formula; symmetry; case; experiment; functional; remark; result
Fe4Ni5; I4/mmm; -; -; LDA; -; "density of states within about 0.2 eV of the Fermi level 1.090 states/eV per atom; spin polarisation near the Fermi level -70.14 %; largest spin moment on one atom 2.646 μB"
CO2; Pnma; -; -; rev-vdW-DF2; -; hole mass (harmonic mean over directions) 4.257 m_e
Fe4Ga3Ge; R3; -; -; MACE-MPA-0 (machine-learned potential); -; volume 13.3 Å³/atom
PtCo3Al4; P4/mmm; -; -; r2SCAN; -; density of states within about 0.2 eV of the Fermi level 0.287 states/eV per atom
BaMoPO6; P312; -; -; WC; doubtful: it includes the strain energy of another functional's geometry; energy of formation -2.35 eV/atom
Mn3PtPdNi7; Pmmm; -; -; SevenNet-l3i5 (machine-learned potential); without LO-TO splitting; top optical phonon 273 cm-1
CuAuSn6; R-3; -; -; SG4; -; energy of formation -0.09 eV/atom
Li3Y3Pd2PtSi3; Cc; -; -; SOGGA11; -; volume 16.9 Å³/atom
MgS; P3m1; -; -; HISS+SOC; -; computed band gap 5.07 eV
Ga2BPAs2; Imm2; +1% biaxial strain in the (001) plane; -; SOGGA11-X; -; computed smallest direct gap 3.169 eV
Mn2Ag; I4/mmm; -; -; r2SCAN; "not the ground state; doubtful"; "density of states within about 0.2 eV of the Fermi level 0.838 states/eV per atom; mean Fermi velocity 3.666 10⁵ m/s"
Pb6S2SeTe3; C2/m; -; -; PBEsol; -; energy of formation -0.44 eV/atom
InGeP; R3m; -; -; TPSS; -; computed band gap 0.00 eV
CeAuGe; P63mc; -2.4% biaxial strain in the (11-20) plane; unstrained CeAuGe (P63mc): volume 22.79 Å³/atom (diffraction); PET-OMat-S (machine-learned potential); -; volume 22.3 Å³/atom
KInC2O6; R-3; -; -; mBJ; doubtful; mean electron mass 1.10 m_e
Sc4In3N7; I4/mmm; at 12 GPa; -; HSE06; -; "reflectance at 589 nm 24.26 %; refractive index at 589 nm 2.941; extinction coefficient at 589 nm 0.029; refractive index at 193 nm 2.860; extinction coefficient at 193 nm 1.688"